Crystal	Space group	System	Functional	Remark	ω$_{max}$(Γ) [1/cm]	measured
Al1 N3 Sc2	P-3m1	under 3 GPa pressure	PBE	without LO-TO splitting	695	-
ordered Si$_{0.125}$Ge$_{0.875}$	Amm2	uniaxial [010] strain of +2%, laterally clamped	PET-MAD-S 1.6 (machine-learned potential)	without LO-TO splitting	373	-
ordered ZnSe$_{0.5}$Te$_{0.5}$	R3m	-	r²SCAN	without LO-TO splitting	210	-
B3 Ga2 N6 Sb1	P3m1	-	PET-OMat-S (machine-learned potential)	without LO-TO splitting	1104	-
beta-MoGe2	I4/mmm	-	CHGNet 0.3.0 (machine-learned potential)	without LO-TO splitting	178	-
ordered Sn$_{0.5}$Ge$_{0.5}$	P6$_3$mc	-	PET-OMat-S (machine-learned potential)	without LO-TO splitting	220	-
ordered Ge$_{0.75}$Si$_{0.25}$	P3m1	uniaxial strain ∥ [0001]: -0.5%	LDA	without LO-TO splitting	404	-
Cd1 Mn1 Se2	P3m1	-	PBEsol	not the ground state; without LO-TO splitting	213	-
beta-gallium monoselenide	-	ε$_{biax}$ = +0.8% in the (0001) plane	PET-OMat-S+D3(BJ) (machine-learned potential)	without LO-TO splitting	297	unstrained GaSe (hexagonal layered (beta), P63/mmc): highest zone-centre phonon = 306.4 cm⁻¹ (single crystal, Raman scattering)
PbSrSn2O6	P4/mmm	-	PBEsol	without LO-TO splitting	736	-
Rb4HfSe4	P-43m	-	PBEsol	without LO-TO splitting	235	-
Al2PSb	R3m	+1% biaxial strain in the (0001) plane	PBE	without LO-TO splitting	406	-
Fe1 Ni1	Pm-3m	-	PBEsol	without LO-TO splitting	215	-
Ge1 Ti1	F-43m	-	r²SCAN	without LO-TO splitting	261	-
N2 W1 Zr1	P-3m1	-	PBEsol	without LO-TO splitting	556	-
ordered Sn$_{0.25}$Si$_{0.75}$	P-3m1	-	RPBE	without LO-TO splitting	464	-